DFT results

Crystal & Space group & System & Theory & Remark & Result & measured \\
\hline
silver gold sulfide AgAuS & Cmcm & - & DFT (LDA) & - & Θ$_{D}$ (elastic) 150.5 K & - \\
hafnium molybdenum nitride HfMoN$_{2}$ & P$\bar{6}$m2 & at p = 12 GPa & DFT-PBE & without LO-TO splitting & ω$_{max}$(Γ) 571 cm^-1 & - \\
barium tin hafnium oxide BaSnHf$_{2}$O$_{6}$ & P4/mmm & - & DFT-PBEsol & - & volume per atom 14.1 A^3/atom & - \\
WZrS2Te2 & P-6m2 & - & r²SCAN+rVV10 & - & bulk modulus B$_{0}$ 42 GPa & - \\
thortveitite-type indium disilicate & - & (100) plane strained biaxially by -1.5% & DFT (LDA) & doubtful & hole effective mass m$_{h}$* harmonically averaged over directions 1.874 m_e & - \\
strontium copper fluoride SrCuF$_{3}$ & P2/m & - & PET-MAD-S 1.6 (machine-learned potential) & doubtful: it relaxed to a cell whose proportions differ from the given one's by over 8%; without LO-TO splitting & ω$_{max}$(Γ) 571 cm^-1 & - \\
Na3PS2Se2 & Cc & Cc order & DFT-PBEsol & - & volume per atom 22.4 A^3/atom & - \\
cadmium germanium phosphide chalcopyrite & - & uniaxial ε_[100] = +1.5%, ε$_{⊥}$ = 0 & DFT-r2SCAN & - & energy difference ΔE with respect to the unstrained lattice 1.646 meV per atom; σ (uniaxial, tension positive) 1.659 GPa & - \\
intermetallic Ti$_{2}$Ag & I4/mmm & - & PET-OMat-S (machine-learned potential) & - & volume per atom 17.3 A^3/atom & - \\
ordered PbS$_{0.5}$Se$_{0.5}$ & P3m1 & - & DFT (LDA) & - & hole effective mass m$_{h}$* harmonically averaged over directions 0.197 m_e; elastic modulus C$_{11}$ 58.22 GPa; elastic modulus C$_{12}$ 62.99 GPa; elastic modulus C$_{13}$ 3.70 GPa; elastic modulus C$_{33}$ 22.02 GPa & - \\
ordered Ba$_{0.5}$Ca$_{0.5}$HfO$_{3}$ & P4/mmm & - & DFT-r2SCAN & - & computed lowest direct bandgap 4.551 eV & - \\
TaNbC2 & P-6m2 & - & DFT-r2SCAN & - & average DOS within approximately ±0.4 eV of the Fermi level 0.705 states/eV per atom & - \\
ordered Si$_{0.5}$Ge$_{2.5}$N$_{4}$ & I$\bar{4}$ & - & DFT-PBEsol & doubtful & hole effective mass m$_{h}$* harmonically averaged over directions 1.410 m_e & - \\
ordered Sn$_{0.2}$Si$_{0.8}$C & Imm2 & (001) plane strained biaxially by -4.5% & PET-OMAD-S (machine-learned potential) & - & energy difference ΔE with respect to the unstrained lattice 56.76 meV per atom; average in-plane stress (σ$_{xx}$ + σ$_{yy}$)/2 (tensile > 0) -19.15 GPa & - \\
cubic germanium selenide & - & at p = 6 GPa & MACE-MPA-0 (machine-learned potential) & - & volume per atom 20.9 A^3/atom & GeSe (Pnma) at ambient pressure: volume = 22.57 Å³/atom (diffraction) \\
ordered AlP$_{0.5}$Sb$_{0.5}$ & R3m & (0001) plane strained biaxially by +1% & DFT-PBE & - & computed electronic band gap 0.34 eV & - \\
calcium palladium oxide Ca$_{4}$PdO$_{6}$ & R$\bar{3}$c & - & HSE06@PBE & - & computed electronic band gap 3.58 eV & - \\
chromium diselenide (CrSe$_{2}$) & - & atomically thin sheet & revPBE & - & average DOS within approximately ±0.2 eV of the Fermi level 0.762 states/eV per atom; spin polarization ratio near the Fermi energy 83.51 %; maximum atom-resolved spin moment 2.443 Bohr magnetons & - \\
tetragonal tin monoxide & - & (001) plane strained biaxially by +0.5% & r²SCAN+rVV10 & - & lowest zone-center optical phonon frequency (negative if imaginary) 115.8 cm^-1 & - \\
wurtzite InAs & P63mc & - & SevenNet-0 (machine-learned potential) & - & volume per atom 29.6 A^3/atom & InAs (F-43m): volume = 27.79 Å³/atom (diffraction) \\
titanium niobium silicide TiNbSi$_{4}$ & F222 & [001] axis strained uniaxially by +1.5% & DFT-PBEsol & - & average DOS within approximately ±0.2 eV of the Fermi level 0.270 states/eV per atom; σ (uniaxial, tension positive) 5.883 GPa & - \\
ScCu2GaO4 & P-3m1 & -0.8% uniaxial strain along [0001] & DFT-PBEsol & - & lowest zone-center optical phonon frequency (negative if imaginary) 39.10 cm^-1; average high-frequency dielectric constant 6.044; directionally averaged long-wavelength refractive index 2.458 & - \\
vanadium hafnium molybdenum oxide V$_{2}$HfMoO$_{8}$ & Cmmm & - & DFT (LDA) & - & average DOS within approximately ±0.4 eV of the Fermi level 0.558 states/eV per atom; spin polarization ratio near the Fermi energy 61.10 %; maximum atom-resolved spin moment 1.285 Bohr magnetons & - \\
tantalum phosphide (TaP) & I4$_{1}$md & [100] axis strained uniaxially by -1.6% & DFT-r2SCAN & without LO-TO splitting & ω$_{max}$(Γ) 412 cm^-1 & unstrained TaP (non-centrosymmetric body-centred tetragonal (NbAs type), I41md): highest zone-centre phonon = 410.9 cm⁻¹ (single crystal, 300 K, polarized micro-Raman) \\